Simulation summary

## CuPdTe3 in P-3m1, #164
r2SCAN+rVV10 results
mean atomic volume: 24 Å3/atom

## Cu2ZnGe2 in P63/mmc, #194
r²SCAN results
computed band gap: 0.0 eV

## LuFe2O4 in P2/m, #10
r2SCAN+U results
computed band gap: 1.3 eV
experimental value: LuFe2O4 (R-3m): optical gap 0.5 eV (roughly, the onset of charge transfer from Fe²⁺ to Fe³⁺, at an unstated temperature, from optical transmittance, on a single crystal)

## Y2MgCo5Ni4 in Cm, #8
r²SCAN results
shear modulus: 47 GPa
elastic modulus: 127 GPa

## Cd3Cr9AsS15 in Pm, #6
r²SCAN results
magnetization M: 1.0 μB per atom

## TiMoPt2 in Pmmm
r²SCAN results
magnetization M: 0.0 μB per atom

## NaCuO in I4/mmm, #139, element: Na
r²SCAN results
mean binding energy Eb of the Na atoms: 3.31 eV
average voltage for complete sodium deintercalation: 3.31 V
(V_filled − V_empty)/V_empty for Na insertion: 58.2 %
energy above competing phases after complete Na removal: 757 meV/atom
energy above hull after full Na removal: 757 meV/atom

## ordered InSe0.5S0.5 in P3m1, #156
optB86b-vdW results
E_form: -0.4 eV/atom

## (010)-oriented V2NiPtSi2 surface in Pmn21, #31
r²SCAN results
surface energy γ: 2.3 J/m^2

## MgSe in I-43m, #217
a fit to the RPA's screening (on r2SCAN's bands) results
reciprocal screening length: 1.06 Å⁻¹

## BaCo2GeO6 in P-1, #2
r2SCAN+U results
mean atomic volume: 13 Å3/atom

## high-temperature tetragonal La2CuO4
r2SCAN+U results
bulk modulus B: 160 GPa
experimental value: La2CuO4 (orthorhombic, Cmce): bulk modulus 150 GPa (powder, energy-dispersive synchrotron X-ray diffraction)

## ScMgCCl in P63mc, #186
r²SCAN results
E_form: -1.1 eV/atom

## Nb4Fe4Ge3Si4 in I4/mmm, #139
r²SCAN results
calculated density: 7.46 g/cm³
cohesive energy: 5.38 eV/atom
DOS(EF): 0.495 per eV per atom

## Na2GaNb2N5 in P3m1, #156
r²SCAN results
mean atomic volume: 12 Å3/atom

## Li2Si2O5·10H2O in Aea2
r2SCAN+rVV10 results
E_form: -1.5 eV/atom

## Sr2CrTiO6 in Fm-3m, #225
r2SCAN+U results
calculated density: 5.34 g/cm³
decomposition energy (negative if stable): 16 meV/atom

## BaAlRhO4 in R-3m, #166
r²SCAN results
E_form: -2.3 eV/atom

## W4MnSi2 in C2/c, #15
r²SCAN results
mean atomic volume: 14 Å3/atom

## SrCoMoN3 in P21/c, #14
r²SCAN results
calculated density: 5.47 g/cm³
decomposition energy (negative if stable): 31 meV/atom
cohesive energy: 5.06 eV/atom

## Bi2TeSe6 in C2, #5
r2SCAN+rVV10 results
calculated density: 6.64 g/cm³
decomposition energy (negative if stable): 13 meV/atom
cohesive energy: 2.88 eV/atom
DOS(EF): 0.04 per eV per atom

## WAs2 in Cmc21, #36, spin polarisation off
r2SCAN+rVV10 results
calculated density: 10.90 g/cm³
cohesive energy: 4.88 eV/atom
DOS(EF): 0.176 per eV per atom

## YVCo3 in Pmmn
r²SCAN results
E_form: -0.1 eV/atom

## RhAl2Si in Pnma, no spin
r²SCAN results
calculated density: 5.03 g/cm³
cohesive energy: 4.87 eV/atom
DOS(EF): 0.224 per eV per atom